When ScMg2 (P4/nmm) is calculated with r²SCAN, the volume is 23.3 Å³/atom.

We ran r²SCAN on CsNO2 (P3121) and found that its volume is 24.3 Å³/atom.

We ran r2SCAN+rVV10 on LiInHfZrS6 (C2) and found that its volume is 21.6 Å³/atom.

When Al2Te3 (Cc) is calculated with r2SCAN+rVV10, the volume is 32.0 Å³/atom.

We ran r2SCAN+rVV10 on NaZnSnPS (R3m) and found that its volume is 22.6 Å³/atom.

We ran HSE on ZnCN2 (R-3m) and found that its volume is 10.8 Å³/atom. When ZnCN2 (I-42d) is measured, the volume is 13.16 Å³/atom (293 K, diffraction).

We ran HSE on IrF3 (Pm-3m) and found that its volume is 16.0 Å³/atom. In experiments on IrF3 (R-3c), the volume is 12.13 Å³/atom (diffraction).

We ran r²SCAN on Cu3TiNb3O11 (R-3c) and found that its volume is 11.4 Å³/atom.

When Tm3Pd2In3 (P-62m) is calculated with r²SCAN, the volume is 22.3 Å³/atom.

When Na2HgSn2F12 (R-3) is calculated with r2SCAN+rVV10, the volume is 14.0 Å³/atom.

When Lu2Ge2O7 (C2/m) is calculated with r²SCAN, the volume is 13.6 Å³/atom. Experiment gives Lu2Ge2O7 (P41212) a volume of 12.57 Å³/atom (diffraction).

We ran GGA-PBEsol on Mg2Co2NiSi (Cmcm) and found that its volume is 12.7 Å³/atom.

We ran r²SCAN on CoAl3 (C2/m) and found that its volume is 14.2 Å³/atom.

We ran r²SCAN on LiZr2TaN4 (P4/mmm) and found that its volume is 10.9 Å³/atom.

When LiGeSe2 (C2/m) is calculated with r²SCAN, the volume is 25.0 Å³/atom. As measured, LiGeSe2 (P-1) has a volume of 23.17 Å³/atom (296 K, diffraction).

We ran r²SCAN on Ti2Mo2Ru (R-3m) and found that its volume is 15.3 Å³/atom.

When K6PdAs2 (R-3m) is calculated with r2SCAN+rVV10, the volume is 31.4 Å³/atom.

We ran HSEsol on RhSnCl5 (P21/c) and found that its volume is 31.6 Å³/atom.

We ran r²SCAN on K2NaSrCaY3Mn4O16 (P21/m) and found that its volume is 12.2 Å³/atom.

When AlCrS3 (Cmc21) is calculated with r2SCAN+rVV10, the volume is 19.3 Å³/atom.

When TlInO2(OH)2 (P21/c) is calculated with HSE06+D3, the volume is 10.4 Å³/atom.

When HgZn4Te3Se2 (P1) is calculated with r2SCAN+rVV10, the volume is 26.9 Å³/atom.

We ran r²SCAN on Ta2NiRu (Cmcm) and found that its volume is 15.0 Å³/atom.

When CrCo31Si15B (Pm) is calculated with r²SCAN, the volume is 10.4 Å³/atom.